Simulation summary

According to r2SCAN meta-GGA, CuCd in Pm-3m (on the lattice of CuZn) (remark: without LO-TO splitting) has a top optical phonon of 262 cm-1.
At the PET-MAD-S 1.6 (machine-learned potential) level, Cs₂Ga₂Br₃F₃ in R3m, no. 160 (remark: without LO-TO splitting) shows a top optical phonon of 523 cm-1.
At the DFT (PBEsol) level, Ge₅Si in P3m1, no. 156 (+2.25% equibiaxial strain in (112̄0)) (remark: without LO-TO splitting) shows a top optical phonon of 366 cm-1.
According to PET-OMAD-S (machine-learned potential), Ti3V3GaGe in R3 (remark: without LO-TO splitting) has a top optical phonon of 270 cm-1.
According to SevenNet-l3i5 (machine-learned potential), the rubidium sodium selenide RbNaSe in F4̄3m, no. 216 (remark: without LO-TO splitting) has a top optical phonon of 108 cm-1.
In experiments on unstrained InGaP2 (alloy, F-43m), the highest zone-centre phonon is 372 cm⁻¹ (infrared transmission). At the r2SCAN meta-GGA level, the indium gallium phosphide InGaP₂ in R3m, no. 160 (keeping the InGaAs₂ lattice) (remark: without LO-TO splitting) shows a top optical phonon of 308 cm-1.
As measured, Si0.5Ge0.5 (diamond-type random alloy, Fd-3m) has a highest zone-centre phonon of 490 cm⁻¹ (film, 300 K, Raman scattering). According to PET-OMat-S (machine-learned potential), SiGe in P6₃/mmc, no. 194 (remark: without LO-TO splitting) has a top optical phonon of 459 cm-1.
According to DFT (PBE), Heusler LiPd2Ge in Fm-3m (remark: without LO-TO splitting) has a top optical phonon of 382 cm-1.
Experiment gives AlSb (F-43m) a highest zone-centre phonon of 319 cm⁻¹ (infrared reststrahlen reflectivity). At the optB88-vdW level, NaCl-type aluminum antimonide (remark: without LO-TO splitting) shows a top optical phonon of 125 cm-1.
At the GFN1-xTB (tight binding) level, CSi₃ in P4̄m2, no. 115 (remark: without LO-TO splitting) shows a top optical phonon of 526 cm-1.
At the SevenNet-l3i5 (machine-learned potential) level, the strontium aluminum titanium oxide SrAl₂TiO₆ in P4/mmm, no. 123 (remark: without LO-TO splitting) shows a top optical phonon of 984 cm-1.
At the GFN1-xTB (tight binding) level, Ge₃C in P3m1, no. 156 (remark: without LO-TO splitting) shows a top optical phonon of 559 cm-1.
At the r2SCAN+rVV10 level, InTe (indium monotelluride) in P6₃/mmc, no. 194 (-0.75% uniaxial deformation along [112̄0]) (remark: without LO-TO splitting) shows a top optical phonon of 207 cm-1.
Measurements on BiVO4 (monoclinic scheelite (clinobisvanite), C2/c) find a highest zone-centre phonon of 826 cm⁻¹ (powder, Raman spectroscopy). According to MACE-MPA-0 (machine-learned potential), BiVO₄ (BVO) in Cmmm, no. 65 (remark: doubtful: it relaxed to a cell whose proportions differ from the given one's by over 8%; without LO-TO splitting) has a top optical phonon of 534 cm-1.
At the MACE-MPA-0 (machine-learned potential) level, the hafnium vanadium nitride Hf₃V₂N₅ in Immm, no. 71 (remark: without LO-TO splitting) shows a top optical phonon of 549 cm-1.
At the PET-OMat-S (machine-learned potential) level, Ga₂BAsSb₂ in Imm2, no. 44 (remark: without LO-TO splitting) shows a top optical phonon of 521 cm-1.